## trigonal Cs2LaAgI6 (P-3m1)
DFT (r2SCAN) results
lattice constant a: 8.570 Å
lattice constant c: 7.239 Å
density: 4.595 g/cm³
mean distance to the nearest neighbour: 3.330 Å

## triclinic RbICl (P-1)
DFT (r2SCAN) results
lattice constant a: 4.625 Å
lattice constant b: 4.648 Å
lattice constant c: 11.81 Å
density: 3.311 g/cm³
mean distance to the nearest neighbour: 3.041 Å
mean distance from Cl to its 6 nearest neighbours: 3.266 Å

## cubic Cs2TlInF6 (Fm-3m)
hybrid DFT (HSE06) results
lattice constant a: 9.554 Å
density: 5.324 g/cm³
mean distance to the nearest neighbour: 2.409 Å

## half-Heusler YNiBi (F-43m), at 2 gigapascals
DFT (PBEsol) results
lattice constant a: 6.345 Å
density: 9.270 g/cm³
mean distance to the nearest neighbour: 2.748 Å
shortest distance from Ni to its first shell of neighbours: 2.748 Å
longest distance from Ni to its first shell of neighbours: 2.748 Å
change in volume: -2.075 %
lab value: YNiBi (F-43m) at ambient pressure: a = 6.412 Å (polycrystal)

## cubic BaCa2Mg (Fm-3m)
DFT (r2SCAN) results
lattice constant a: 8.528 Å
density: 2.590 g/cm³
mean distance to the nearest neighbour: 3.693 Å

## Ga4PAsSb2 (Amm2)
DFT (r2SCAN) results
lattice constant a: 4.134 Å
lattice constant b: 8.265 Å
lattice constant c: 11.71 Å
density: 5.217 g/cm³
mean distance to the nearest neighbour: 2.482 Å
mean distance from Ga to its 4 nearest neighbours: 2.535 Å

## H2Cd2O3 (P-3m1)
r2SCAN+D3(BJ) results
lattice constant a: 3.407 Å
lattice constant c: 7.593 Å
density: 5.980 g/cm³
mean distance to the nearest neighbour: 1.540 Å

## tetragonal Na2HgSe2 (I4/mmm), (001)-plane biaxial strain: +0.8%
DFT (r2SCAN) results
lattice constant a: 4.277 Å
lattice constant c: 16.34 Å
density: 4.493 g/cm³
mean distance to the nearest neighbour: 2.672 Å
shortest distance from Na to its first shell of neighbours: 3.033 Å
longest distance from Na to its first shell of neighbours: 3.037 Å

## monoclinic Sn4PbGeSi2 (Cm), (001)-plane biaxial strain: -1.5%
DFT (r2SCAN) results
lattice constant a: 14.34 Å
lattice constant b: 4.292 Å
lattice constant c: 7.749 Å
density: 5.724 g/cm³
mean distance to the nearest neighbour: 2.583 Å
shortest distance from Si to its first shell of neighbours: 2.399 Å

## MgCd2Hg2Te5 (R3m), +2% biaxial strain in the (0001) plane
DFT (r2SCAN) results
lattice constant a: 4.728 Å
lattice constant c: 55.63 Å
density: 5.959 g/cm³
mean distance to the nearest neighbour: 2.842 Å
shortest distance from Te to its first shell of neighbours: 2.807 Å
longest distance from Te to its first shell of neighbours: 2.874 Å

## rhombohedral In3Ga4P6As (R3m), (0001)-plane biaxial strain: -1.5%
hybrid DFT (HSE06) results
lattice constant a: 3.956 Å
lattice constant c: 69.66 Å
density: 4.664 g/cm³
mean distance to the nearest neighbour: 2.406 Å
shortest distance from As to its first shell of neighbours: 2.438 Å
longest distance from As to its first shell of neighbours: 2.628 Å

## B2 RuAl (Pm-3m)
DFT (r2SCAN) results
lattice constant a: 2.982 Å
density: 8.021 g/cm³
mean distance to the nearest neighbour: 2.582 Å
shortest distance from Ru to its first shell of neighbours: 2.582 Å
longest distance from Ru to its first shell of neighbours: 2.582 Å
lab value: a = 2.992 Å (diffraction), density = 7.95 g/cm³ (B2)

## rhombohedral FeRh2In (R-3m), (0001)-plane biaxial strain: +1%
DFT (r2SCAN) results
remark: not the ground state
lattice constant a: 4.428 Å
lattice constant c: 10.69 Å
density: 10.34 g/cm³
mean distance to the nearest neighbour: 2.670 Å
shortest distance from In to its first shell of neighbours: 2.673 Å
longest distance from In to its first shell of neighbours: 2.707 Å

## cubic Pt3Rh (Pm-3m), at 4 gigapascals
DFT (r2SCAN) results
lattice constant a: 3.887 Å
density: 19.45 g/cm³
mean distance to the nearest neighbour: 2.749 Å
shortest distance from Pt to its first shell of neighbours: 2.749 Å
longest distance from Pt to its first shell of neighbours: 2.749 Å
change in volume: -1.398 %

## rhombohedral Cd3Hg2Se2Te3 (R3m)
DFT (r2SCAN) results
lattice constant a: 4.532 Å
lattice constant c: 55.28 Å
density: 6.479 g/cm³
mean distance to the nearest neighbour: 2.741 Å

## orthorhombic Sn2GePb5 (Cmm2)
DFT (r2SCAN) results
lattice constant a: 9.414 Å
lattice constant b: 9.505 Å
lattice constant c: 6.735 Å
density: 7.418 g/cm³
mean distance to the nearest neighbour: 2.818 Å
shortest distance from Ge to its first shell of neighbours: 2.724 Å

## tetragonal Li2MnSnSe4 (I-4), (001)-plane biaxial strain: -1.5%
hybrid DFT (HSE06) results
lattice constant a: 5.880 Å
lattice constant c: 11.76 Å
density: 4.111 g/cm³
mean distance to the nearest neighbour: 2.539 Å
shortest distance from Mn to its first shell of neighbours: 2.554 Å
longest distance from Mn to its first shell of neighbours: 2.554 Å
lab value: unstrained Li2MnSnSe4 (orthorhombic): density = 4.126 g/cm³ (calculated from X-ray cell)

## orthorhombic TaW3Mo4 (Pmmm)
DFT (r2SCAN) results
lattice constant a: 3.180 Å
lattice constant b: 4.482 Å
lattice constant c: 8.969 Å
density: 14.50 g/cm³
mean distance to the nearest neighbour: 2.733 Å
shortest distance from W to its first shell of neighbours: 2.715 Å

## monoclinic Hf2NbC3 (C2/m)
DFT (r2SCAN) results
lattice constant a: 5.612 Å
lattice constant b: 3.239 Å
lattice constant c: 7.945 Å
density: 11.17 g/cm³
mean distance to the nearest neighbour: 2.283 Å
mean distance from Nb to its 6 nearest neighbours: 2.265 Å

## monoclinic Zr2TiSSe5 (Cm), at 1 gigapascals
r2SCAN+D3(BJ) results
lattice constant a: 13.55 Å
lattice constant b: 3.673 Å
lattice constant c: 8.693 Å
density: 5.227 g/cm³
mean distance to the nearest neighbour: 2.569 Å
shortest distance from S to its first shell of neighbours: 2.425 Å

## tetragonal LaHfRh2 (P4/mmm)
DFT (r2SCAN) results
lattice constant a: 3.279 Å
lattice constant c: 7.369 Å
density: 10.96 g/cm³
mean distance to the nearest neighbour: 2.867 Å

## rhombohedral HfSH2 (R3m)
DFT (PBEsol) results
lattice constant a: 3.399 Å
lattice constant c: 12.87 Å
density: 8.225 g/cm³
mean distance to the nearest neighbour: 2.117 Å

## Sc2ZnSnO6 (R3)
DFT (r2SCAN) results
lattice constant a: 5.305 Å
lattice constant c: 14.27 Å
density: 5.300 g/cm³
mean distance to the nearest neighbour: 2.035 Å

## SiGe5N8 (Cc)
DFT (r2SCAN) results
lattice constant a: 8.147 Å
lattice constant b: 14.04 Å
lattice constant c: 5.887 Å
density: 4.966 g/cm³
mean distance to the nearest neighbour: 1.795 Å
β of the conventional cell: 90.11 °